DFT results

PET-OMat-S (machine-learned potential) predicts that Ga2Al3P2Sb3 [Cm] has a volume of 26.1 Å³/atom.

DFT-HSE06 predicts that a substitutional Ge impurity at the In site (Ge_In) in Nb₂Ir₂In [P4/mbm, no. 127] (1 in 6) has a substitutional energy of 0.58 eV.

DFT (LDA) gives VGe₂ [P6₂22, no. 180] a DOS within ~0.2 eV of E_F of 0.644 states/eV per atom.

DFT-r2SCAN gives Sc₃Ir₂NiSn₃ [P31m, no. 157] a DOS within ~0.4 eV of E_F of 0.307 states/eV per atom.

DFT-r2SCAN gives a substitutional vanadium impurity at the Y site in CaY₂O₄ [Cmcm, no. 63] (1 in 8) (remark: doubtful) a computed largest E_g near the Fermi energy of 1.639 eV.

DFT-r2SCAN gives a neutral N-site vacancy (V_N) (site 1 of 3) in Hf₅ZrC₃N₃ [P3m1, no. 156] (36-atom cell, from the pure elements) (remark: doubtful) a ΔE_f of 3.48 eV.

DFT-r2SCAN predicts that ScNbO₄ [I4₁/a, no. 88] has a computed bandgap of 3.80 eV. Measurements on ScNbO4 (monoclinic wolframite-type, P2/c) find a band gap of 4.8 eV (powder, UV-vis diffuse reflectance).

DFT-HSE06 gives a neutral Sn-site vacancy (V_Sn) (12-fold site) in LaRhSn₅ [P4/mmm, no. 123] (28-atom cell) a DOS within ~0.4 eV of E_F of 0.387 states/eV per atom.

r2SCAN+rVV10 gives SrTaNiAs₂ [F222, no. 22] a volume of 20.4 Å³/atom.

DFT-PBEsol gives a neutral Zn antisite on the Cu site (Zn_Cu) (6-fold site) in Cu₅ZnO₈ [F4̄3m, no. 216] (28-atom cell) (remark: doubtful) a DOS within ~0.4 eV of E_F of 0.647 states/eV per atom, a spin polarization near E_F of 3.99 %, a total spin magnetic moment of the cell of 2.344 μ_B and a maximum local spin moment of 0.704 μ_B.

DFT-PBEsol gives In substituting for V (6-fold site) in V3B2 [P4/mbm] (1 in 18) a DOS within ~0.4 eV of E_F of 0.451 states/eV per atom.

MACE-MPA-0 (machine-learned potential) predicts that a substitutional Y impurity at the Mg site (Y_Mg) in NiAs-type MgTe [P6₃/mmc, no. 194] (1 in 18) has a substitutional energy of -1.61 eV.

DFT-r2SCAN gives Ni₂AgSn(100) [Ama2, no. 40] (6.6 Å film) a ⟨d_NN⟩ of 2.582 Å, a slab thickness between the outermost nuclei of 5.014 Å and a shortest interatomic distance of 2.458 Å.

SCAN gives a neutral Ba-site vacancy (V_Ba) (site 1 of 2) in Ba₃InSb₂O₉ [P3̄m1, no. 164] (45-atom cell) a DOS within ~0.4 eV of E_F of 0.033 states/eV per atom.

DFT-r2SCAN predicts that a substitutional F impurity at the N site (F_N) in cubic CrN (1 in 16) (remark: not the ground state; doubtful) has a substitutional energy of -1.18 eV.

DFT-r2SCAN predicts that a neutral S interstitial in In2SeS [P63mc] (48-atom cell, from the pure elements) (remark: doubtful: it includes the strain energy of another functional's geometry) has a ΔE_f of 1.82 eV.

DFT-HSE06 gives the (11-20) surface of SrPtSb [P-6m2] (4.5 Å film) an E_vac − E_F of 3.97 eV.

DFT-PBEsol predicts that TaTiNb₁₆ [C2/m, no. 12] has an average distance from Ta to its 8 nearest neighbors of 2.834 Å and an average distance from Ti to its 8 nearest neighbors of 2.837 Å.

DFT-r2SCAN gives Pd₂NiGe₄(101̄1) [R3̄m, no. 166] (9.9 Å film) a DOS within ~0.2 eV of E_F of 0.413 states/eV per atom.

HSE12s gives NbPdSi [P6̄2m, no. 189] a computed bandgap of 0.00 eV.

DFT-HSE06 predicts that Pd₃Au₃Ag(0001) [P6₃/m, no. 176] (11.7 Å film) has a DOS within ~0.2 eV of E_F of 0.322 states/eV per atom.

DFT-r2SCAN predicts that a substitutional S impurity at the Sb site (S_Sb) (7-fold site) in Ba₅Sb₄ [P2₁/c, no. 14] (1 in 16) (remark: doubtful: differences from other cells or methods may come from unequal k-meshes, smearings or other settings) has a maximum local spin moment of 0.198 μ_B.

HLE17 gives Be substituting for Fe in MnFe2Si [Fm-3m] (25% Be) a DOS within ~0.4 eV of E_F of 0.666 states/eV per atom, a spin polarization near E_F of -33.07 %, a total spin magnetic moment of the cell of 11.25 μ_B and a maximum local spin moment of 3.083 μ_B.

DFT-PBEsol gives a substitutional O impurity at the N site (O_N) (next to 3 V and 3 Zr) in Zr₂Ti₂VN₅ [R3m, no. 160] (1 in 20) an a-axis lattice constant of 3.064 Å, a cell length c of 37.42 Å, an average distance from the impurity site to the 6 nearest atoms of 2.270 Å and a relative change in volume per atom of 0.276 %.

WC gives Ti6AsPO [Cm] a volume of 14.0 Å³/atom.

DFT-PBEsol predicts that AgAlS₂ [P3m1, no. 156] has a volume of 17.9 Å³/atom. Experiment gives it a volume of 18.14 Å³/atom (diffraction).

DFT-r2SCAN gives a neutral W-site vacancy (V_W) (site 1 of 3) in ordered W₀.₆₂₅Mo₀.₃₇₅ [P4/mmm, no. 123] (32-atom cell) a DOS within ~0.4 eV of E_F of 0.545 states/eV per atom.

B3LYP predicts that a neutral Ba vacancy in BaCe2ZnS5 [I4/mcm] (36-atom cell) has a computed E_gap (HOMO-LUMO) of 0.448 eV, a total spin magnetic moment of the cell of 6 μ_B and a maximum local spin moment of 0.954 μ_B.

DFT (LDA) predicts that a neutral Y-site vacancy (V_Y) (next to 2 Al and 4 S) in Y₄AlS₃ [Cmmm, no. 65] (32-atom cell) has a DOS within ~0.4 eV of E_F of 0.408 states/eV per atom.

DFT-r2SCAN predicts that ordered MgSe₀.₅Te₀.₅(110) [P4/mmm, no. 123] (14.3 Å film) has a surface energy σ of 0.24 J m-2.

vdW-DF2 predicts that scheelite-type CaMoO₄(101) [I4₁/a, no. 88] (4.7 Å film) has an electron affinity (EA) of 3.08 eV.

DFT-r2SCAN gives SrPt2GaAl [I-4m2] a DOS within ~0.4 eV of E_F of 0.432 states/eV per atom.